Formula	Symmetry	Case	Functional	Remark	Result	measured
Heusler Co2MnGa	Fm-3m	W substituting for Mn, 1 in 8	PBEsol	-	cell length a 5.664 angstrom; average distance from the impurity site to the 8 nearest atoms 2.448 angstrom; volume change per atom 1.643 %	-
orthorhombic In$_{2}$W$_{3}$O$_{12}$	-	-	HSE06	-	cell length a 13.60 angstrom; lattice constant b 9.720 angstrom; c-axis length 9.817 angstrom; ρ 4.981 g/cm^3; average nearest-neighbor distance 1.805 angstrom; shortest interatomic contact 1.760 angstrom	a = 13.382, b = 9.614, c = 9.713 Å (diffraction, on the paper's own axes)
Rh$_{3}$Pd	P4/mmm	Ru$_{Rh}$ center (next to 12 Rh), 1 in 24	r²SCAN	-	cell length a 2.702 angstrom; c-axis length 7.674 angstrom; average distance from the impurity site to the 12 nearest atoms 2.661 angstrom; volume change per atom -0.059 %	-
BaCo2Ga9	P6/mmm	-	r²SCAN	-	cell length a 7.835 angstrom; c-axis length 3.950 angstrom	-
LiSc2BiO6	R3	Sb substituting for Bi, 25% Sb	HSE06	-	cell length a 5.338 angstrom; c-axis length 14.54 angstrom; average distance from the impurity site to the 6 nearest atoms 1.991 angstrom; volume change per atom -1.038 %	-
MnGaGe	P4/nmm	Li$_{Ga}$ center, 1 in 8	r²SCAN	-	cell length a 4.062 angstrom; c-axis length 5.895 angstrom; average distance from the impurity site to the 9 nearest atoms 2.764 angstrom; volume change per atom 1.289 %	-
Ta$_{3}$Nb$_{4}$C$_{7}$	R-3m	-	r²SCAN	-	cell length a 3.163 angstrom; c-axis length 54.26 angstrom	-
Cd$_{3}$HgZnS$_{5}$	P1	-	r²SCAN	-	cell length a 4.073 angstrom; lattice constant b 5.796 angstrom; c-axis length 10.85 angstrom	-
rock-salt InAs	Fm-3m	Si substituting for As, 1 in 16	r²SCAN	-	cell length a 5.682 angstrom; average distance from the impurity site to the 6 nearest atoms 2.849 angstrom; volume change per atom -0.072 %	-
half-Heusler MnIrSn	-	-	r²SCAN	-	cell length a 6.152 angstrom; ρ 10.44 g/cm^3; average nearest-neighbor distance 2.664 angstrom; mean Ir–neighbor distance (8 nearest neighbors) 2.664 angstrom	a = 6.182 Å (diffraction)
Ti$_{2}$IrRh$_{9}$	P4/mmm	-	r²SCAN	-	cell length a 3.806 angstrom; c-axis length 11.54 angstrom	-
Ta$_{2}$W$_{3}$Mo$_{2}$	R-3m	-	r²SCAN	-	cell length a 4.508 angstrom; c-axis length 19.44 angstrom; ρ 16.09 g/cm^3; average nearest-neighbor distance 2.742 angstrom; shortest interatomic contact 2.735 angstrom	-
orthorhombic CuGeO3	Pmma	N substituting for O (3-fold site), 1 in 18	r2SCAN+D3(BJ)	not the ground state	cell length a 8.318 angstrom; lattice constant b 2.939 angstrom; c-axis length 4.810 angstrom; average distance from the impurity site to the 3 nearest atoms 1.861 angstrom; volume change per atom 0.203 %	-
Hf$_{3}$Co$_{2}$Ga$_{4}$	P-6	Sn$_{Ga}$ center (9-fold site), 12.5% Sn	r²SCAN	-	cell length a 6.635 angstrom; c-axis length 3.811 angstrom; average distance from the impurity site to the 9 nearest atoms 2.847 angstrom; volume change per atom 3.178 %	-
GaBNP	-	Ge$_{Ga}$ center in a sheet, 1 in 8	r²SCAN	-	cell length a 3.224 angstrom; lattice constant b 5.629 angstrom; geometric thickness (center to center of the outermost atoms) 3.298 angstrom; average distance from the impurity site to the 2 nearest atoms 1.870 angstrom; relative change in area per atom -0.529 %	-
W$_{4}$Mo$_{3}$CrC$_{8}$	Amm2	-	r²SCAN	-	cell length a 2.808 angstrom; lattice constant b 5.784 angstrom; c-axis length 19.99 angstrom	-
Ga3Al3PAs5	P1	S substituting for As (site 2 of 5), 1 in 10	r²SCAN	-	cell length a 3.990 angstrom; lattice constant b 6.884 angstrom; c-axis length 10.52 angstrom; average distance from the impurity site to the 4 nearest atoms 2.466 angstrom; volume change per atom -0.402 %	-
KGaCr$_{2}$O$_{8}$	C2/m	N$_{O}$ center (site 1 of 3), 1 in 24	r²SCAN	-	cell length a 8.610 angstrom; lattice constant b 5.446 angstrom; c-axis length 7.670 angstrom; average distance from the dopant site to its nearest neighbor 1.673 angstrom; volume change per atom 1.007 %	-
B20 CoSi	P2$_{1}$3	W$_{Co}$ center, 1 in 16	r²SCAN	-	cell length a 4.430 angstrom; average distance from the impurity site to the 13 nearest atoms 2.601 angstrom; volume change per atom 3.227 %	-
La5Ir2O12	C2/m	Sn substituting for Ir, 1 in 4	r²SCAN	-	cell length a 12.94 angstrom; lattice constant b 6.197 angstrom; c-axis length 7.702 angstrom; average distance from the impurity site to the 6 nearest atoms 2.078 angstrom; volume change per atom 0.766 %	-
TiRu$_{4}$Ge$_{3}$	I4/mmm	-	r²SCAN	-	cell length a 4.262 angstrom; c-axis length 12.06 angstrom; ρ 10.15 g/cm^3; average nearest-neighbor distance 2.590 angstrom; shortest interatomic contact 2.578 angstrom	-
PdPbF6	R-3	-	PBEsol	-	cell length a 5.470 angstrom; c-axis length 15.06 angstrom	-
MnGe$_{2}$	I4/mcm	-	r²SCAN	-	cell length a 5.987 angstrom; c-axis length 5.007 angstrom	-
RaSrHfSnO6	F-43m	Bi substituting for Hf, 1 in 4	r²SCAN	-	cell length a 8.341 angstrom; average distance from the impurity site to the 6 nearest atoms 2.159 angstrom; volume change per atom 2.120 %	-